GGA-PBEsol predicts that HgPbSeTe (space group R3m) (remark: doubtful) has a density of states within about 0.2 eV of the Fermi level of 0.241 states/eV per atom. AM05 predicts that Ga2TeS (space group P4/mmm) (at 2 GPa) has a density of states within about 0.2 eV of the Fermi level of 0.310 states/eV per atom and a mean Fermi velocity of 9.579 10⁵ m/s. GGA-PBEsol gives HfZr2Ti2N5 (space group Immm) (+1% biaxial strain in the (001) plane, other dimensions held) a density of states within about 0.2 eV of the Fermi level of 0.392 states/eV per atom, an energy relative to the unstrained cell of 4.331 meV/atom and a mean in-plane stress, positive in tension of 6.335 GPa. GGA-PBE predicts that Ga₂NAs (space group R3m) has a density of states within about 0.2 eV of the Fermi level of 0.137 states/eV per atom. LDA predicts that Ge₂STe (space group P4/nmm) (pressurized to 3 GPa) (remark: doubtful) has a density of states within about 0.2 eV of the Fermi level of 0.069 states/eV per atom. GGA-PBEsol predicts that In3AlN2P2 (space group P3m1) (on the lattice of Ga3AlN2P2) has a density of states within about 0.2 eV of the Fermi level of 0.085 states/eV per atom. WC gives WZrK₂Se₆ (space group P4/mmm) a density of states within about 0.2 eV of the Fermi level of 0.483 states/eV per atom. LDA gives orthorhombic platinum monogermanide a density of states within about 0.2 eV of the Fermi level of 0.259 states/eV per atom. LDA+SOC predicts that TaWSTe₃ (space group P3m1) has a density of states within about 0.2 eV of the Fermi level of 0.579 states/eV per atom. r²SCAN predicts that B2 ruthenium aluminide (pressurized to 4 GPa) has a density of states within about 0.2 eV of the Fermi level of 0.744 states/eV per atom, a mean Fermi velocity of 5.887 10⁵ m/s and a melting point of 2845 K. Measurements on RuAl (Pm-3m) at ambient pressure find a melting point of 2306 K. GGA-PBEsol predicts that Co4NiAl5 (space group P4/m) has a density of states within about 0.2 eV of the Fermi level of 0.607 states/eV per atom and a largest spin moment on one atom of 0.000 μB. optB88-vdW predicts that MoVC (space group P3m1) (-1% biaxial strain parallel to (112̄0)) has a density of states within about 0.2 eV of the Fermi level of 0.489 states/eV per atom and a mean Fermi velocity of 4.549 10⁵ m/s. PBE+D3 gives CdPbSeTe (space group Amm2) a density of states within about 0.2 eV of the Fermi level of 0.117 states/eV per atom. WC predicts that CoMoSi (space group P6̄2m) (+0.75% axial strain in the [112̄0] direction) has a density of states within about 0.2 eV of the Fermi level of 1.097 states/eV per atom. GGA-PBE predicts that InScGe (space group F4̄3m) (fixed ScAuGe cell) has a density of states within about 0.2 eV of the Fermi level of 0.758 states/eV per atom, a mean Fermi velocity of 4.691 10⁵ m/s, an elastic constant C11 of 65.56 GPa, an elastic constant C12 of 115.5 GPa and an elastic constant C44 of -38.79 GPa. GGA-PBEsol predicts that SnRhLa (space group P6̄2m) has a density of states within about 0.2 eV of the Fermi level of 0.690 states/eV per atom. GGA-PBEsol predicts that BiAlH6 (space group Fm-3m) has a density of states within about 0.2 eV of the Fermi level of 0.101 states/eV per atom. LAK predicts that AgCoV (space group Imm2) (remark: doubtful) has a density of states within about 0.2 eV of the Fermi level of 0.942 states/eV per atom and a mean Fermi velocity of 1.867 10⁵ m/s. GGA-PBE gives Ti₃VSi₂Ge₂ (space group Pm) a density of states within about 0.2 eV of the Fermi level of 0.534 states/eV per atom. r²SCAN predicts that VHfN₂ (space group Imm2) has a density of states within about 0.2 eV of the Fermi level of 0.166 states/eV per atom, a mean Fermi velocity of 1.843 10⁵ m/s, a spin polarisation near the Fermi level of -65.33 % and a largest spin moment on one atom of 0.662 μB. GGA-PBE predicts that Ir₃LaSi₂ (space group P6/mmm) has a density of states within about 0.2 eV of the Fermi level of 0.318 states/eV per atom. RPBE predicts that a 2D form of TaWTe₄ (in-plane strain: -1.5%, biaxial) has a density of states within about 0.2 eV of the Fermi level of 0.244 states/eV per atom. GGA-PBEsol predicts that IrFe₂OsTa₄ (space group R3̄m) has a density of states within about 0.2 eV of the Fermi level of 0.829 states/eV per atom, a spin polarisation near the Fermi level of 28.35 % and a largest spin moment on one atom of 1.704 μB. GGA-PBEsol gives NbTiGe₄ (space group F222) (pressurized to 20 GPa) a density of states within about 0.2 eV of the Fermi level of 0.262 states/eV per atom.